First-principles data

* PbI2 (Cmce, No. 64), atomically thin sheet, 4-layer: HSE06@PBE conduction band minimum below the vacuum level 3.62 eV
* NaLiSb2Se4 (Cm), (010) surface, 5.7 Å film: SCAN conduction band minimum below the vacuum level 4.41 eV
* (0001)-oriented 2H-Si surface, H-terminated 9.5 Å slab: GGA-PBEsol conduction band minimum below the vacuum level 3.80 eV
* (110)-oriented InP surface, 6.2 Å thick film: GGA-PBEsol conduction band minimum below the vacuum level 4.67 eV; vs experiment: electron affinity 4.4 eV ((110) face, derived from the photoelectric threshold)
* (010)-oriented β-LiAsSe2 surface, 13.5 Å thick film: revPBE+D3(BJ) conduction band minimum below the vacuum level 4.41 eV
* (11-20)-oriented wurtzite SnC surface, H-terminated 10.7 Å slab: r²SCAN conduction band minimum below the vacuum level 2.49 eV
* (100)-oriented Sr2ZrTiO6 surface (I4/m, No. 87), 11.4 Å thick film: GGA-PBEsol conduction band minimum below the vacuum level 2.91 eV
* MgGeN2 (P3m1), (11-20) surface, 8.0 Å film: RPBE conduction band minimum below the vacuum level 3.69 eV